Calculated properties

rhombohedral In6Al2Sb3As5 (space group No. 160) by AM05 => calculated band-gap energy 0.00 eV
InGaB2As4 (space group P1), +1.5% biaxial strain in the (001) plane by r2SCAN50 => calculated band-gap energy 2.78 eV
trigonal Ru5NiCu4 (space group No. 156) by DFT (r2SCAN) => calculated band-gap energy 0.00 eV
rhombohedral Ba2TlNbO6 (space group No. 148), uniaxial [0001] strain of +1.6% by DFT (PBEsol) => calculated band-gap energy 2.24 eV
VPtSe2Te2 (space group P-3m1), on the lattice of TaPtSe2Te2 by hybrid DFT (HSE06) => calculated band-gap energy 0.00 eV
tetragonal Pt2Pd3Cu (space group No. 123), uniaxial [100] strain of +1.6% by hybrid DFT (HSE06) => calculated band-gap energy 0.00 eV
orthorhombic Cu5RuAl6 (space group No. 65) by hybrid DFT (HSE06) => calculated band-gap energy 0.00 eV
Sc2MnCuC (space group P4/mmm) by HSE03 (remark: not the ground state) => calculated band-gap energy 0.00 eV
triclinic Ag2Mo2O7, +1% (100) biaxial strain by hybrid DFT (HSE06) => calculated band-gap energy 3.45 eV [lab value: unstrained Ag2Mo2O7 (P-1): band gap = 2.63 eV (diffuse reflectance)]
orthorhombic TaRh (space group No. 51) by hybrid DFT (HSE06) => calculated band-gap energy 0.00 eV [lab value: TaRh (phase not stated): band gap = 0 eV (a metal, no gap)]
V2CrSi6 (space group C222) by PBEsol+DMFT => calculated band-gap energy 0.00 eV
AgCuHgGeTe4 (space group C2), I-4 order by DFT-LDA => calculated band-gap energy 0.00 eV
hexagonal Mn2MoN (space group No. 187) by BLYP => calculated band-gap energy 0.00 eV
triclinic CH3N3O2Se (space group No. 2), +1.6% (010) biaxial strain by PBEsol+D3(BJ) => calculated band-gap energy 3.67 eV
monoclinic Pb5S2Se2Te (space group No. 12) by evGW0@r2SCAN => calculated band-gap energy 0.78 eV
trigonal Al6N2P3As (space group No. 156), under 8 GPa pressure by hybrid DFT (HSE06) => calculated band-gap energy 0.28 eV